Computed values

C15 YIr2 (space group Fd-3m) by r²SCAN => volume 17.9 Å3/atom [measured: volume = 17.75 Å³/atom (diffraction)]
TiMo2 (space group P-3m1) by r²SCAN => volume 15.7 Å3/atom
Li3IrAs6 (space group R-3c) by r2SCAN+D4 => volume 19.5 Å3/atom
Rb2NiF5 (space group P4/mmm) by r2SCAN+U => volume 18.0 Å3/atom